DFT results

Hg5ZnSeSTe4 (P3m1, trigonal), 1 + 1 superlattice by WC (remark: doubtful: it includes the strain energy of another functional's geometry) -> ΔHf -0.20 eV/atom
Pd5Pt5Ru2 (Pmmm), 1 + 1 superlattice by SevenNet-0 (machine-learned potential) -> bulk modulus B 190 GPa
NaScS2 (P3m1, trigonal) by vdW-DF2 -> calculated Eg 1.71 eV
Hg3S2Se (Cc, monoclinic) by r²SCAN+rVV10 -> ΔHf -0.22 eV/atom
ScCo2Al2 (I4/mmm, tetragonal) by DFT-LDA -> electronic density of states near the Fermi level (within about 0.4 eV) 0.680 states/eV per atom
SrZnIn2Pb (I4mm) by r²SCAN -> ΔHf -0.35 eV/atom
NdSF (P4/nmm, tetragonal) by r²SCAN0 -> highest spin magnetic moment among all atomic sites 2.730 μ_B
Mn2Co2Pt2AlGa (P-4m2, tetragonal), 1 + 1 superlattice by GGA-PBEsol -> net magnetization 1.25 μ_B/atom
Mg2Ga2S5, 2D slab, two layers, parallel, S over a deeper S by rVV10 -> E_vac − E_VBM 5.69 eV
NbCu2Al (P4/mmm, tetragonal) by WC -> calculated Eg 0.00 eV
Ba2Cu2BiAs (P-6m2, hexagonal), 1 + 1 superlattice by r²SCAN -> ΔHf -0.76 eV/atom
ZrTiCl4Br4 (P2, monoclinic), 1 + 1 superlattice by HSE06+D3 -> average volume per atom 30.6 Å³ per atom
wurtzite-derived Mg2PN3 by PET-OMat-S (machine-learned potential) -> average volume per atom 11.0 Å³ per atom [expt.: volume 10.87 Å³/atom (diffraction)]
fluorite-type platinum dialuminide (Fm-3m, cubic) by EAM (force field) -> average volume per atom 16.9 Å³ per atom [expt.: volume 17.20 Å³/atom (diffraction)]
Sc4Au2TlCd (P4/mmm, tetragonal), 1 + 1 superlattice by r²SCAN -> volumetric mass density 8.829 g/cc, mean nearest-neighbor separation 2.961 Å, lattice constant a 3.432 Å, c 14.22 Å, mean bond length at the Tl site for 14-fold coordination 3.293 Å, mean bond length at the Cd site for 14-fold coordination 3.219 Å
Fe4CoIr7 (Cmmm, orthorhombic) by r²SCAN (remark: not the ground state; doubtful) -> average volume per atom 13.4 Å³ per atom
W6SnPb (F4132, cubic), 2 + 2 superlattice by GGA-PBEsol -> electronic density of states near the Fermi level (within about 0.4 eV) 0.509 states/eV per atom
IrCd2Sn2 (P4/nbm, tetragonal), 2 + 2 superlattice by r²SCAN -> average volume per atom 23.6 Å³ per atom
Zr2MoWSe8 (Pm), 1 + 1 superlattice by r²SCAN+D3(BJ) -> average volume per atom 22.5 Å³ per atom
Rb2Pt3Se2S2 (Cmmm, orthorhombic), 2 + 2 superlattice by PET-OMat-S (machine-learned potential) -> bulk modulus B 20 GPa
orthorhombic MnNiSi by GGA-PBEsol -> average volume per atom 11.5 Å³ per atom
Te2As2S, 2D slab, two layers, parallel, Te over Te by HSE06+D3 -> lattice constant a 3.865 Å, mean nearest-neighbor separation 2.734 Å, z_max − z_min of the atomic positions 16.75 Å, centre-to-centre interlayer spacing 10.40 Å
Heusler Co2MnSi by GGA-PBEsol -> ΔHf -0.49 eV/atom [expt.: formation enthalpy -169.6 kJ/mol, or -0.4394 eV/atom (powder, 298 K, high-temperature direct synthesis calorimetry)]
Ag4Au2InSn (P3m1), 1 + 1 superlattice by r²SCAN -> electronic density of states near the Fermi level (within about 0.4 eV) 0.282 states/eV per atom